{"compound": "Ni3Si", "space_group": "Pm-3m", "method": "DFT (LDA)", "density of states within about 0.2 eV of the Fermi level [states/eV per atom]": 0.524, "mean Fermi velocity [10⁵ m/s]": 1.530}
{"compound": "Gd3SnO", "space_group": "Pm-3m", "method": "DFT-PBEsol", "density of states within about 0.2 eV of the Fermi level [states/eV per atom]": 1.334, "spin polarisation near the Fermi level [%]": -40.14, "largest spin moment on one atom [μB]": 6.790}
{"compound": "NiPd2Fe", "space_group": "P4/mmm", "system": "-1% biaxial strain in the (001) plane", "method": "HSE03", "density of states within about 0.2 eV of the Fermi level [states/eV per atom]": 0.488, "spin polarisation near the Fermi level [%]": -54.18, "largest spin moment on one atom [μB]": 3.689}
{"compound": "Au3PdSr4", "space_group": "Pmm2", "system": "[001] axis strained by +1.5%, remaining dimensions unchanged", "method": "DFT (r2SCAN)", "remark": "doubtful", "density of states within about 0.2 eV of the Fermi level [states/eV per atom]": 0.473}
{"compound": "NiBiNO", "space_group": "P4/nmm", "system": "at 12 GPa", "method": "DFT-PBEsol", "density of states within about 0.2 eV of the Fermi level [states/eV per atom]": 0.266}
{"compound": "Au3Cu2", "space_group": "R-3m", "method": "HSE12", "density of states within about 0.2 eV of the Fermi level [states/eV per atom]": 0.216}
{"compound": "Co4N", "space_group": "Pm-3m", "system": "+2.25% biaxial strain in the (001) plane", "method": "PBEsol+SOC", "density of states within about 0.2 eV of the Fermi level [states/eV per atom]": 1.367, "largest spin moment on one atom [μB]": 1.921, "largest orbital moment on one atom, in size [μB]": 0.151, "lab value": "Co4N (Pm-3m): ordered moment 1.75 μB (film, for Co, 17 K, polarised neutron reflectivity at 0.5 T)"}
{"compound": "O2Sc6TiZr", "space_group": "Cm", "system": "same cell size and shape as Sc6HfZrO2", "method": "DFT-PBEsol", "density of states within about 0.2 eV of the Fermi level [states/eV per atom]": 1.183, "shear modulus (Hill average) [GPa]": 48.06, "Young's modulus (Hill average) [GPa]": 121.1, "Poisson's ratio (Hill average)": 0.260, "longitudinal speed of sound in a polycrystal [km/s]": 6.091, "transverse speed of sound in a polycrystal [km/s]": 3.471}
{"compound": "Mg2CdY3Cu3", "space_group": "Amm2", "system": "-0.75% biaxial strain in the (001) plane", "method": "MS-PBEl", "density of states within about 0.2 eV of the Fermi level [states/eV per atom]": 0.769}
{"compound": "Eu2InBi5", "space_group": "I4/mmm", "method": "DFT-PBEsol", "remark": "not the ground state", "density of states within about 0.2 eV of the Fermi level [states/eV per atom]": 0.787, "spin polarisation near the Fermi level [%]": 35.68, "shear modulus (Hill average) [GPa]": 15.69, "Young's modulus (Hill average) [GPa]": 42.65, "elastic constant C11 [GPa]": 79.56, "elastic constant C12 [GPa]": 30.37}
{"compound": "Ca2LiPt2", "space_group": "Immm", "method": "DFT (r2SCAN)", "density of states within about 0.2 eV of the Fermi level [states/eV per atom]": 0.322, "shear modulus (Hill average) [GPa]": 31.43, "Young's modulus (Hill average) [GPa]": 81.99, "Poisson's ratio (Hill average)": 0.304, "longitudinal speed of sound in a polycrystal [km/s]": 3.823, "transverse speed of sound in a polycrystal [km/s]": 2.028}
{"compound": "Fe6Mn", "space_group": "C2/m", "system": "[010] axis strained by +3%, remaining dimensions unchanged", "method": "DFT-PBEsol", "remark": "not the ground state; doubtful", "density of states within about 0.2 eV of the Fermi level [states/eV per atom]": 1.507, "spin polarisation near the Fermi level [%]": -2.14, "largest spin moment on one atom [μB]": 1.322, "energy relative to the unstrained cell [meV/atom]": 12.37, "uniaxial stress, positive in tension [GPa]": 10.63}